Calculated properties

## NbNiCuIn (F4̄3m)
HSEsol results
theoretical band gap: 0.00 eV

## Au₂CuSn (Pm)
DFT (PBEsol) results
theoretical band gap: 0.00 eV

## W4Cu (I4/m)
hybrid DFT (HSE06) results
theoretical band gap: 0.00 eV

## CuBiS2 (Pnma), -2.4% uniaxial strain along [001]
PBEsol+D3(BJ) results
theoretical band gap: 0.40 eV
lab value: unstrained CuBiS2 (Pnma): band gap = 1.65 eV (approximate value)

## ordered In₀.₅Ga₀.₅BN₂ (I4̄2m), ε_[001] = +1.6%, uniaxial
DFT (LDA) results
theoretical band gap: 1.90 eV

## InAlBP₃ (Pmn2₁)
optB88-vdW results
theoretical band gap: 0.61 eV

## BaAuSi₃ (I4mm)
mBEEF results
theoretical band gap: 0.00 eV

## Mg2Zn2SeS3 (C2)
DSH results
theoretical band gap: 4.38 eV

## Al₅C₃N (P6₃mc), ε_[112̄0] = +1%, uniaxial
rev-vdW-DF2 results
theoretical band gap: 0.83 eV
lab value: unstrained Al5C3N (alloy, P63/mmc): band gap = 2.2 eV

## Li₂NaTa₃O₉ (P3̄m1)
hybrid DFT (HSE06) results
theoretical band gap: 3.72 eV

## inverse perovskite Sc₃InN, ε_[110] = -2.4%, uniaxial
DFT (r2SCAN) results
theoretical band gap: 0.00 eV

## ordered InSe₀.₅S₀.₅ (R3m)
DD-RSH-CAM results
theoretical band gap: 1.55 eV

## Ru₂CuAl₃ (Amm2)
BLYP results
theoretical band gap: 0.00 eV

## MgZnSSe (R3m), -2.4% biaxial strain in the (10-10) plane
hybrid DFT (HSE06) results
theoretical band gap: 3.04 eV

## zirconium disulfide (ZrS₂) (R3̄m), (0001) in-plane biaxial strain of -2%
HSE06+D3(BJ) results
theoretical band gap: 1.50 eV
lab value: unstrained ZrS2 (P-3m1): band gap = 1.82 eV

## ordered Mg₀.₅Zn₀.₅O (P4/nmm), (001) in-plane biaxial strain of -2%
DD-RSH-CAM results
theoretical band gap: 5.39 eV
lab value: Mg0.5Zn0.5O (alloy, P63mc): band gap = 4.5 eV (film)

## NaBaAgSnS₄ (I4̄), under 2 GPa pressure
DD-PBE0+SOC results
theoretical band gap: 2.55 eV

## In2Ga3P3O3 (Pmm2)
DFT (PBEsol) results
theoretical band gap: 0.49 eV

## SnZrCl₆ (R3̄), using the SnZrBr₆ cell parameters
HSEsol results
theoretical band gap: 3.18 eV

## Ca2OTe (I-42d), on the lattice of Cd2OTe
r2SCAN+D3(BJ) results
theoretical band gap: 2.25 eV

## SrTiSb (I4/mmm), (110) in-plane biaxial strain of +0.5%
DFT (PBEsol) results
theoretical band gap: 0.00 eV

## rock-salt lanthanum monoxide, (001) in-plane biaxial strain of +1.5%
hybrid DFT (HSE06) results
theoretical band gap: 0.00 eV
lab value: unstrained LaO (NaCl type, Fm-3m): band gap = 0 eV (metallic, no gap)

## BeCd₂S₃ (Cmc2₁)
hybrid DFT (HSE06) results
theoretical band gap: 3.12 eV

## Sn2SSe2Te (P3m1)
HSE06+D3(BJ) results
theoretical band gap: 0.00 eV

## Sc₃AgGa₂ (P4/mmm)
DFT (PBEsol) results
theoretical band gap: 0.00 eV

## CaNa₂SiSTe₃ (Cm)
hybrid DFT (HSE06) results
theoretical band gap: 1.86 eV

## PbPtO₄ (Cmmm)
hybrid DFT (HSE06) results
theoretical band gap: 0.00 eV

## α-PbO2-type titanium dioxide, -1.5% biaxial strain in (001), no Poisson relaxation
DFT (r2SCAN) results
theoretical band gap: 3.10 eV
lab value: TiO2 (Pbcn): band gap = 3.18 eV (powder, nanostructure, valence-loss EELS and UV-VIS diffuse reflectance)

## AgPb₂Br₅ (C2/c), under 0.5 GPa pressure
PBEsol0+SOC results
theoretical band gap: 3.02 eV

## layered lithium niobite, +2% biaxial strain in (101̄0), no Poisson relaxation
SOGGA results
theoretical band gap: 1.50 eV

## Zr₂WN₃ (Immm)
hybrid DFT (HSE06) results
theoretical band gap: 0.00 eV

## CaLaN₄ (C2)
DFT (PBEsol) results
theoretical band gap: 0.00 eV